{"compound": "InAlN2", "space_group": "No. 160", "method": "PET-OMAD-S (machine-learned potential)", "volume [Å³ per atom]": 12.9}
{"compound": "wurtzite SiC", "system": "+2% (0001) biaxial strain", "method": "EDIP (force field)", "volume [Å³ per atom]": 10.7, "observed": "unstrained SiC (P63mc): volume = 10.34 Å³/atom (diffraction)"}
{"compound": "LaZn", "space_group": "No. 221", "method": "vdW-DF", "volume [Å³ per atom]": 28.0, "observed": "volume = 26.37 Å³/atom (diffraction)"}
{"compound": "NaCl-type SrTe", "system": "P = 4 GPa", "method": "LDA", "volume [Å³ per atom]": 32.2}
{"compound": "Li", "space_group": "Im-3m", "method": "r2SCAN", "volume [Å³ per atom]": 21.2, "observed": "volume = 21.61 Å³/atom (293 K, diffraction)"}
{"compound": "cubic BAs", "space_group": "F-43m", "method": "PBE+D2", "volume [Å³ per atom]": 13.7, "observed": "volume = 13.63 Å³/atom (diffraction)"}
{"compound": "TaPt2Al", "space_group": "No. 123", "method": "MACE-MPA-0 (machine-learned potential)", "volume [Å³ per atom]": 15.3}
{"compound": "CsCl-type TaMo", "method": "PET-OMat-S (machine-learned potential)", "volume [Å³ per atom]": 16.8}
{"compound": "hexagonal InN", "system": "+4.5% (0001) biaxial strain", "method": "TPSS", "volume [Å³ per atom]": 16.7, "observed": "unstrained InN (P63mc): volume = 15.39 Å³/atom (diffraction)"}
{"compound": "zinc-blende ZnS", "space_group": "No. 216", "system": "P = 7.5 GPa", "method": "rSCAN", "volume [Å³ per atom]": 18.0, "observed": "ZnS (F-43m) at ambient pressure: volume = 20.51 Å³/atom (diffraction)"}
{"compound": "L12 Pt3Cu", "space_group": "No. 221", "method": "r2SCAN", "volume [Å³ per atom]": 14.4}
{"compound": "A15 V3Au", "space_group": "No. 223", "method": "r²SCAN+SOC", "volume [Å³ per atom]": 14.1, "observed": "V3Au (Pm-3m): volume = 15.57 Å³/atom (diffraction)"}